DFT results

Crystal & Functional & Hill-averaged shear modulus G_H [GPa] & E_Hill [GPa] & Second-order elastic constant C11 [GPa] & Second-order elastic constant C12 [GPa] & Second-order elastic constant C44 [GPa] & lab value \\
\hline
fcc Pd & SevenNet-0 (machine-learned potential) & 44.51 & 122.5 & 192.3 & 150.1 & 72.93 & shear modulus = 43 GPa (polycrystal, 298 K, coarse-grained, ultrasonic), Young's modulus = 117 GPa (99.5% purity), C11 = 227.1 GPa (single crystal, 300 K), C12 = 176.1 GPa (fcc, 0 K), C44 = 71.73 GPa (single crystal, 300 K) \\